Computed values

AuCdGaTe3 (Cm)
functional: PBEsol
formation energy per atom: -0.23 eV atom⁻¹

face-centered cubic palladium, uniaxial [111] strain of -1.6%
functional: HSE06
calculated bandgap energy: 0.00 eV
observed: unstrained Pd (Fm-3m): band gap = 0 eV (a metal, no gap)

FrScO2 (I-42d)
functional: HSE06
compression modulus: 49 GPa

SrPt2Zn3 (P6/mmm)
functional: HSE06
formation energy per atom: -0.69 eV atom⁻¹

Cd3SbClI2 (Pm)
functional: PBEsol
formation energy per atom: -0.54 eV atom⁻¹

SrPtP2 (P2/m), fixed SrPtAs2 cell
functional: optB88-vdW
calculated bandgap energy: 0.00 eV

Zn5S3Te2 (C2), uniaxial [010] strain of -3%
functional: HSE06
calculated bandgap energy: 2.54 eV

BaPtAu4 (Cmmm), P = 4 GPa
functional: SCAN+rVV10
average volume per atom: 20.1 A^3/atom

BaY3Pd (Pm-3m)
functional: PET-OMAD-S (machine-learned potential)
average volume per atom: 33.6 A^3/atom

Zr6GaSi (Pm-3), fixed Nb6GaSi cell
functional: PBEsol
DOS within ~0.2 eV of E_F: 1.199 states/eV per atom

Ge7Si9 (R3m)
functional: SG4
remark: doubtful: it includes the strain energy of another functional's geometry
formation energy per atom: 0.01 eV atom⁻¹

MgYScPt2 (I-4m2), +0.5% (001) biaxial strain
functional: revTPSS
DOS within ~0.2 eV of E_F: 0.716 states/eV per atom

Nb2Pd3 (Immm), -3% uniaxial strain along [010]
functional: PBEsol
DOS within ~0.2 eV of E_F: 0.714 states/eV per atom
strain energy: 7.645 meV/atom
uniaxial stress (+ tensile, − compressive): -5.272 GPa

BeHg4Se5 (I-4), +1% biaxial strain in the (001) plane
functional: PET-OMAD-S (machine-learned potential)
remark: without LO-TO splitting
maximum zone-center phonon frequency (no LO-TO splitting): 441 cm^-1

Hf3STe5 (P3m1)
functional: r2SCAN+rVV10
single-crystal elastic constant C33: 34.83 GPa
single-crystal elastic constant C44: 12.06 GPa
ν (Hill average): 0.207

Na2Ni2PdSe4 (C2/m)
functional: PBEsol
polycrystalline shear modulus in the Voigt-Reuss-Hill approximation: 9.04 GPa
VRH Young's modulus: 24.65 GPa
highest zone-center phonon frequency of the computed cell: 309.9 cm^-1
ΔE_mix vs. Fmmm Na2Pd3Se4 and Fmmm Na2Ni3Se4: -1.462 meV/atom
ν (Hill average): 0.363
polycrystalline longitudinal sound velocity: 2.827 km s⁻¹

NaBiSeTe (R3m)
functional: PBEsol
polycrystalline shear modulus in the Voigt-Reuss-Hill approximation: 18.96 GPa
VRH Young's modulus: 47.80 GPa
single-crystal elastic constant C11: 68.53 GPa
single-crystal elastic constant C12: 20.72 GPa
single-crystal elastic constant C13: 21.14 GPa

Sr2NiAuN (P4/mmm)
functional: r²SCAN
DOS within ~0.2 eV of E_F: 0.481 states/eV per atom
direction-averaged Drude plasma frequency: 3.495 eV
basal-plane Drude plasma energy ħω_p: 2.809 eV
Drude plasma energy ħω_p along the c axis: 4.569 eV
bulk resistivity × MFP, directional mean: 19.27 10⁻¹⁶ Ω m²
basal-plane ρλ: 32.26 10⁻¹⁶ Ω m²

Ti2InZn (P4/mmm)
functional: r²SCAN
mass per unit volume: 6.713 g/cm³
avg. NN distance r_NN: 2.788 angstrom
lattice parameter a: 2.896 angstrom
c lattice constant: 8.141 angstrom
average nearest-neighbor distance at the 12-coordinate Zn site: 2.800 angstrom

Y2IrSi (Amm2)
functional: MACE-MPA-0 (machine-learned potential)
remark: without LO-TO splitting
maximum zone-center phonon frequency (no LO-TO splitting): 267 cm^-1

Hg2Zn2STe3 (Pm)
functional: LDA
calculated bandgap energy: 0.00 eV

BaPbF6 (barium hexafluoroplumbate(IV)) (R-3)
functional: r²SCAN
average volume per atom: 15.1 A^3/atom
observed: BaPbF6 (R-3m): volume = 15.08 Å³/atom (diffraction)

TaNbGe2Si2 (C2/m)
functional: MACE-MPA-0 (machine-learned potential)
remark: without LO-TO splitting
maximum zone-center phonon frequency (no LO-TO splitting): 287 cm^-1

Rb2KTlBr4 (P2/m)
functional: PBEsol
remark: doubtful: two programs disagree under PBEsol
hole effective mass (harmonic mean over directions): 1.716 m_0

Hf3TaS6Se2 (C2/m)
functional: r2SCAN+D3(BJ)
average distance d_avg from Se to the 3 nearest atoms: 2.642 angstrom

WAg2Cu (P4/mmm)
functional: EAM (force field)
lowest zone-center optical phonon frequency (negative if imaginary): 84.49 cm^-1

MnNi5Sn2N2 (I4/mmm)
functional: PBEsol
calculated bandgap energy: 0.00 eV

ZnAg (P-3m1)
functional: PBEsol
phonon-limited basal-plane resistivity at 300 K: 5.780 uOhm cm
c-axis ρ_e-ph at 300 K: 4.097 uOhm cm
EPC constant λ: 0.310
electron mean free path (EMFP) at 300 K: 19.87 nm
observed: ZnAg (phase not stated): resistivity = 6.2 μΩ cm (298 K)

LaRuSn (P4/nmm)
functional: HSE06
remark: without LO-TO splitting
maximum zone-center phonon frequency (no LO-TO splitting): 209 cm^-1

LiLa2AuO2S2 (P-4m2)
functional: PBEsol
lowest zone-center optical phonon frequency (negative if imaginary): 31.90 cm^-1
one-third of the trace of the high-frequency dielectric tensor: 7.206
isotropically averaged refractive index n(λ → ∞): 2.684

In2BiSbS2 (Cm)
functional: r2SCAN+D3(BJ)
mass per unit volume: 5.791 g/cm³
avg. NN distance r_NN: 2.644 angstrom
average distance d_avg from Sb to the 3 nearest atoms: 2.887 angstrom
average distance d_avg from Bi to the 3 nearest atoms: 2.916 angstrom

Cs2LiInCl6 (P-3m1), uniaxial [1-100] strain of +0.75%
functional: PBEsol
strain energy: 0.116 meV/atom
uniaxial stress (+ tensile, − compressive): 0.175 GPa